{"compound": "SiC", "space_group": "Cm", "method": "PET-OMat-S (machine-learned potential)", "volume [Å³/atom]": 11.2, "lab value": "SiC (R3m): volume 10.33 Å³/atom (diffraction)"}
{"compound": "MnFe2", "space_group": "C2/m", "method": "DFT (PBEsol)", "volume [Å³/atom]": 10.4}
{"compound": "Ti2MoN3", "space_group": "P-3m1", "method": "DFT (PBEsol)", "volume [Å³/atom]": 9.5}
{"compound": "CuCo6", "space_group": "Cmcm", "method": "DFT (PBEsol)", "volume [Å³/atom]": 10.9}
{"compound": "GaAl4As5", "space_group": "R3m", "method": "PET-OMat-S (machine-learned potential)", "volume [Å³/atom]": 23.6}
{"compound": "CuCo4AlSe8", "space_group": "F-43m", "system": "uniaxial strain ∥ [111]: -1.5%", "method": "MACE-MPA-0 (machine-learned potential)", "volume [Å³/atom]": 18.4}
{"compound": "NbMo2", "space_group": "Fmmm", "method": "PET-MAD-S 1.6 (machine-learned potential)", "volume [Å³/atom]": 16.4}
{"compound": "Nb2CSi", "space_group": "Pmmn", "system": "P = 3 GPa", "method": "AM05", "volume [Å³/atom]": 13.7}
{"compound": "Zr4CN3", "space_group": "R-3m", "system": "+1.5% biaxial strain in the (10-10) plane", "method": "DFT (PBEsol)", "volume [Å³/atom]": 12.3}
{"compound": "NaC", "space_group": "I4_1/acd", "method": "DFT-LDA", "volume [Å³/atom]": 16.6, "lab value": "volume 18.12 Å³/atom (diffraction)"}
{"compound": "In3Al2GaO9", "space_group": "P-3m1", "method": "MACE-MPA-0 (machine-learned potential)", "volume [Å³/atom]": 11.0}
{"compound": "TaMoN2", "space_group": "P-3m1", "method": "DFT (PBE)", "volume [Å³/atom]": 10.5}
{"compound": "BaFe2P2", "space_group": "I4/mmm", "method": "PET-OMat-S (machine-learned potential)", "volume [Å³/atom]": 18.1, "lab value": "volume 18.35 Å³/atom (diffraction)"}
{"compound": "SnGe", "space_group": "P3m1", "system": "+2% biaxial strain in the (0001) plane", "method": "r2SCAN meta-GGA", "volume [Å³/atom]": 29.8}
{"compound": "SnSi11", "space_group": "Cm", "system": "P = 4 GPa", "method": "r2SCAN meta-GGA", "volume [Å³/atom]": 21.9}
{"compound": "CsLaCl4", "space_group": "R-3m", "system": "P = 6 GPa", "method": "rSCAN", "volume [Å³/atom]": 28.6}